HfTi$_{3}$N$_{4}$ in P4/mmm (biaxially strained by +0.5% in the (001) plane) was studied in GGA-PBE, where its V/N equals 10.3 Å3/atom.

LuZr in Cm (under uniaxial strain of -0.8% in the [010] direction) was studied in GGA-PBEsol, where its length of lattice vector a equals 11.95 Å, its cell length b equals 3.268 Å, its unit-cell parameter c equals 11.50 Å, its density ρ equals 9.022 g/cm³, its average nearest-neighbour interatomic distance equals 3.155 Å and its d$_{min}$(Zr–first shell) equals 3.130 Å.

Within PET-OMat-S (machine-learned potential), Ag$_{7}$Cd in Cmmm (biaxially strained by -2% in the (010) plane) is found to have a V/N of 18.0 Å3/atom.

Within PET-OMAD-S (machine-learned potential), delafossite LuAgO2 in R-3m is found to have a V/N of 15.3 Å3/atom.

Within GGA-PBE, LiBeAs in P4/nmm is found to have a V/N of 14.6 Å3/atom. In the lab, it shows a volume of 14.57 Å³/atom (diffraction).

GdFe$_{2}$Sb$_{2}$ in I4/mmm was studied in GGA-PBE, where its magnetic moment per atom equals 2.48 μB/atom.

Within PBE+U, Ba$_{3}$FeNb$_{2}$O$_{9}$ in C2/m is found to have a formation energy of -3.09 eV/atom.

Within GGA-PBE, ZnTeO$_{4}$ in Pnma is found to have a V/N of 14.1 Å3/atom.

Within PET-OMat-S (machine-learned potential), PbCdTe$_{2}$ in R-3m (biaxially strained by +0.5% in the (0001) plane) is found to have a V/N of 32.2 Å3/atom.

Cu$_{2}$CdSnO$_{4}$ in P4mm was studied in GGA-PBE, where its V/N equals 15.6 Å3/atom.

Within GW (G₀W₀@PBE), rhombohedral BaSnF6 (barium hexafluorostannate) in #148 is found to have a computed lowest direct bandgap of 9.704 eV.

Within r2SCAN meta-GGA, Tl$_{2}$CO$_{3}$ in P6$_{3}$/mcm is found to have a V/N of 16.6 Å3/atom.

Cd$_{4}$Mn$_{2}$Se$_{3}$Te$_{3}$ in Pm (biaxially strained by -2.4% in the (001) plane) was studied in GGA-PBE, where its magnetic moment per atom equals 0.83 μB/atom.

WGeSi in Pmc2$_{1}$ was studied in SCAN, where its density of states within about 0.4 eV of the Fermi energy equals 0.096 states/eV per atom.

Within GGA-PBEsol, Mg$_{2}$ZnO$_{3}$ in I4/mmm (sheared by +1.5% between the [001] and [110] axes) is found to have a strain energy E$_{s}$ of 0.813 meV atom⁻¹ and a shear stress σ$_{s}$ of 1.824 GPa.

Within GGA-PBE, Sc$_{2}$InAlN$_{4}$ in Cm (under an applied pressure of 5 GPa) is found to have a V/N of 10.9 Å3/atom.

CaGa2Sb2 in R-3m was studied in PET-MAD-S 1.6 (machine-learned potential), where its bulk modulus B$_{0}$ equals 46 GPa.

CdCl2-type NiCl$_{2}$ in R-3m was studied in rVV10, where its bulk modulus B$_{0}$ equals 32 GPa. When NiCl2 (R-3m) is measured, the bulk modulus is 25.3 GPa.

Hf2SrBaO6 in P4/mmm (+0.5% uniaxial strain along [001]) was studied in CHGNet 0.3.0+D3(BJ) (machine-learned potential), where its V/N equals 14.4 Å3/atom.

ScTiCo$_{4}$ in F-43m was studied in SevenNet-0 (machine-learned potential), where its bulk modulus B$_{0}$ equals 162 GPa.

Within GGA-PBE, W5Ge3 in P63/mcm (on the lattice of Ta5Ge3) is found to have a computed E$_{g}$ of 0.00 eV.

Within vdW-DF, Sn3GeS4Se4 in P-3m1 (remark: doubtful: the gap is so narrow that the bands may be inverted) is found to have a m$_{e}$* of 0.14 m_e.

Within GGA-PBEsol, Pt3Co2Al5 in C2/m is found to have a density of states within about 0.2 eV of the Fermi energy of 0.430 states/eV per atom.

A two-dimensional crystal of ZrTiSe$_{4}$ was studied in MS2 (remark: doubtful), where its work function φ equals 5.39 eV.

Within GGA-PBE, MgZnGa4O8 in F-43m is found to have a harmonic average of the effective mass of holes over crystal directions of 2.442 m_e, an isotropic shear modulus μ (Hill approximation) of 76.15 GPa, a Young's modulus (Voigt–Reuss–Hill average) of 198.0 GPa, an elastic stiffness constant C$_{11}$ of 226.9 GPa and an elastic stiffness constant C$_{12}$ of 134.4 GPa.

MgS in P6$_{3}$mc was studied in HSE06 hybrid DFT, where its computed E$_{g}$ equals 4.45 eV.

monoclinic Na$_{2}$CO$_{3}$ (biaxially strained by -1.2% in the (001) plane) was studied in GGA-PBEsol, where its computed lowest direct bandgap equals 3.822 eV.

Mg$_{5}$Zn$_{2}$O$_{7}$ in R-3m was studied in SevenNet-l3i5 (machine-learned potential), where its isotropic shear modulus μ (Hill approximation) equals 79.56 GPa, its Young's modulus (Voigt–Reuss–Hill average) equals 202.8 GPa, its elastic stiffness constant C$_{11}$ equals 276.8 GPa, its elastic stiffness constant C$_{12}$ equals 94.95 GPa, its elastic stiffness constant C$_{13}$ equals 81.10 GPa and its elastic stiffness constant C$_{33}$ equals 283.3 GPa.

NbTaSi$_{2}$ in P4/mmm was studied in DFT-LDA (remark: without LO-TO splitting), where its highest optical phonon frequency at Γ equals 392 1/cm.

Within PBE+D3(BJ)-ATM, zinc-blende GaN in F-43m (biaxially strained by -2.4% in the (001) plane) is found to have an ε$_{s}$ of 10.3. Experiment gives unstrained GaN (zincblende, F-43m) a static permittivity of 9.3.

A two-dimensional crystal of NiO (+0.75% equibiaxial in-plane strain) was studied in GGA-PBEsol, where its magnetic moment per atom equals 0.54 μB/atom.

Within CHGNet 0.3.0 (machine-learned potential), MnTiO$_{3}$-II (under an applied pressure of 2.5 GPa) is found to have a V/N of 10.8 Å3/atom. In the lab, MnTiO3 (R-3) at ambient pressure shows a volume of 10.89 Å³/atom (diffraction).